DFT results

α-Mg3Bi2 (P-3m1) by PET-OMAD-S (machine-learned potential) -> Hill shear modulus 16.24 GPa, Young's modulus (Voigt–Reuss–Hill average) 42.74 GPa, C11 63.46 GPa, C12 33.36 GPa, C13 23.48 GPa, C33 62.34 GPa [lab value: shear modulus = 13.4 GPa (resonant ultrasound spectroscopy), Young's modulus = 36 GPa (by resonant ultrasound spectroscopy)]
rutile vanadium(IV) oxide by DFT-LDA -> near-Fermi-level density of states (DOS, window half-width ≈ 0.2 eV) 0.587 states/eV per atom, spin polarization around the Fermi energy 70.81 %, max. atomic spin moment m$_{s}$ 0.922 Bohr magnetons
half-Heusler LuNiBi, -1% equibiaxial strain in (001) by MACE-MPA-0+D3(BJ) (machine-learned potential) -> frequency of the lowest Γ-point optical mode (negative values denote imaginary frequencies) 132.5 cm⁻¹
antifluorite Mg2Sn (Fm-3m) by r²SCAN -> theoretical VBM–CBM gap 0.22 eV [lab value: band gap = 0.21 eV (antifluorite, 298 K)]